Computed values

formula	symmetry	case	theory	result	lab value
NbPtPd4 (100)	Cmmm, orthorhombic	5.9 Å film	HSE06	work function 4.61 eV	-
Sc4Ru3Ga	R-3m, rhombohedral	-	r²SCAN-L	density of states within about 0.4 eV of the Fermi level 0.488 states/eV per atom	-
SnPtS2Te2	Pm, monoclinic	-	optB86b-vdW	calculated gap between filled and empty levels 0.000 eV	-
V2O3	C2/m	(100) surface, 14.9 Å film	HSE06	calculated band gap 0.00 eV	bulk V2O3 (C2/c): band gap = 0.6 eV (at an unstated temperature)
Zr6RhAs2	P31m, trigonal	-	vdW-DF2	density of states within about 0.4 eV of the Fermi level 0.854 states/eV per atom	-
Mn2Cr3AlS8	R-3m, rhombohedral	neutral Mn vacancy (V_Mn), 28-atom cell	r²SCAN	mean outward shift of the defect site's first shell of neighbours 0.019 Å; largest shift of a host atom 0.043 Å	-
Y2Co2Ga (100)	Cmmm, orthorhombic	7.4 Å film	PBEsol	mean distance to the nearest neighbour 2.445 Å; distance between the film's outermost nuclei 5.511 Å; shortest distance between two atoms 2.207 Å	-
HfRhAl (010)	Pnma, orthorhombic	8.5 Å film	HSE06	work function 4.52 eV	-
SrMoN3	P1, triclinic	substitutional vanadium impurity at the Mo site (site 1 of 2), 1 in 6	PBEsol	net spin moment of the cell 1 μB; largest spin moment on one atom 0.185 μB	-
ZrCu2Zn	Fm-3m, cubic	-	r²SCAN	volume 14.6 Å³/atom	volume = 14.75 Å³/atom (diffraction)
La3TiPd12	P4/mmm, tetragonal	neutral Pd vacancy (V_Pd) (site 3 of 5), 32-atom cell, from the pure elements	r²SCAN	formation energy 1.39 eV	-
MgZnSiO4	Pmc21, orthorhombic	substitutional Cu impurity at the Mg site (Cu_Mg), 1 in 4	PET-OMat-S (machine-learned potential)	substitution energy 4.75 eV	-